## ZrTa2O6 in Pbcn
HSE06 hybrid DFT results
volume per atom: 11.9 Å³ per atom

## Hf7S9 in Cm
r2SCAN+rVV10 results
volume per atom: 18.6 Å³ per atom

## Mn2WO5 in Pbca
r2SCAN+U results
volume per atom: 13.0 Å³ per atom

## CaSeO4 in Cmce
r2SCAN meta-GGA results
volume per atom: 13.8 Å³ per atom

## MgZnTe2 in I-42d
HSE06 hybrid DFT results
volume per atom: 31.3 Å³ per atom

## BaMn3FeF11 in P63
PBE0 results
volume per atom: 14.2 Å³ per atom

## Hf2TaC in C2
r2SCAN meta-GGA results
volume per atom: 16.9 Å³ per atom

## Mn2GeTaSe6 in P-1
r2SCAN+rVV10 results
volume per atom: 22.9 Å³ per atom

## Hf2SnO5 in P-1
r2SCAN+rVV10 results
volume per atom: 14.4 Å³ per atom

## CoAl2Ge in C2/m, ISPIN = 1
r2SCAN meta-GGA results
volume per atom: 14.2 Å³ per atom

## Sn2GeSi in P21/m
r2SCAN meta-GGA results
volume per atom: 28.6 Å³ per atom

## Sr4S3 in R-3m
r2SCAN meta-GGA results
volume per atom: 31.8 Å³ per atom

## GeSiN2S in C2
r2SCAN+rVV10 results
volume per atom: 14.6 Å³ per atom

## Ni3Al4 in I4/mmm
r2SCAN meta-GGA results
volume per atom: 13.1 Å³ per atom

## HgBeS2 in I-42d
HSE06 hybrid DFT results
volume per atom: 19.1 Å³ per atom

## FeI2 in C2/m
r2SCAN+U+rVV10 results
volume per atom: 32.3 Å³ per atom

## Sr2Cu3Co2N3 in Pc
r2SCAN meta-GGA results
volume per atom: 14.3 Å³ per atom

## TiTaMn2Ge2 in P-62m
r2SCAN meta-GGA results
volume per atom: 15.2 Å³ per atom

## LiBr in F-43m
r2SCAN+rVV10 results
volume per atom: 24.5 Å³ per atom
expt.: LiBr (Fm-3m): volume 20.81 Å³/atom (diffraction)

## Mn3PtB in Pm-3m
r2SCAN meta-GGA results
volume per atom: 13.2 Å³ per atom

## FeGaPo2 in P2/c
r2SCAN meta-GGA results
volume per atom: 31.5 Å³ per atom

## Sn2Sb2O5 in P21/c
r2SCAN+rVV10 results
volume per atom: 15.2 Å³ per atom

## Bi2CuCoO6 in P21/c
r2SCAN+U+rVV10 results
volume per atom: 12.4 Å³ per atom

## K2LiTa3O9 in Cmmm
r2SCAN meta-GGA results
volume per atom: 12.5 Å³ per atom